Cs2TiCl4IBr [I4mm] / PBEsol / harmonic average of the effective mass of holes over crystal directions 0.902 m₀
PbGe3 [P3m1] / LAK (remark: doubtful: it includes the strain energy of another functional's geometry) / heat of formation 0.1 eV/atom
PbCdSSe [R-3m] / r2SCAN / electron band mass 0.20 m₀
MoCr3Al2C2 [P3m1], (10-10)-plane biaxial strain: +1%, cell clamped out of plane / PBEsol / electronic density of states near the Fermi level (within about 0.2 eV) 0.787 states/eV per atom / E_strained − E_unstrained 3.527 meV per atom / average of the two in-plane principal stresses (tension taken as positive) 4.721 GPa
USbAsO6, two-dimensional crystal, +3% equibiaxial in-plane strain / PBEsol (remark: doubtful) / E_vac − E_CBM 4.3 eV
C14H8O2 [P21/c], at 1 GPa / r2SCAN0 / calculated bandgap energy 3.9 eV
Lu2C2N4O [C2/c], -0.5% (001) biaxial strain / HSE12 / calculated minimum direct energy gap 5.549 eV
Pd2Co3Ni2 [R3m], (11-20)-plane biaxial strain: -3%, cell clamped out of plane / r2SCAN / electronic density of states near the Fermi level (within about 0.2 eV) 0.984 states/eV per atom / spin polarization around the Fermi energy -72.97 % / largest local spin magnetic moment μ_spin 1.998 Bohr magnetons
YCuSe2 [C2/m] / PBEsol / K_0 58 GPa
TaNbB3 [Amm2], [010] axis strained uniaxially by +1.5% / MACE-MPA-0 (machine-learned potential) / cell volume per atom 10 Å³ per atom
HfVO4 [I-4m2] / PBEsol / cell volume per atom 12 Å³ per atom
Sr2PbO4 [I4/mmm], in the Sr2SnO4 lattice / DD-RSH-CAM / calculated minimum direct energy gap 4.840 eV; vs experimental value: Sr2PbO4 (Pbam): optical gap 1.75 eV (roughly, at room temperature, by diffuse reflectance, on a powder)
Ag2GeSSe2 [Cmc21], -1.2% (001) biaxial strain / r2SCAN / cell volume per atom 24 Å³ per atom
rock-salt InN [Fm-3m] / PBEsol / isotropic shear modulus μ (Hill approximation) 105.7 GPa / Young's modulus (Voigt–Reuss–Hill average) 265.6 GPa / elastic stiffness c11 291.6 GPa / elastic stiffness c12 126.5 GPa / elastic stiffness c44 124.7 GPa / isotropic Poisson ratio (VRH) 0.256
Zr2PtNi [Amm2] / PET-OMat-S (machine-learned potential) / K_0 150 GPa
Y2Zn2Cd [P4/mbm] / PET-OMAD-S (machine-learned potential) / cell volume per atom 22 Å³ per atom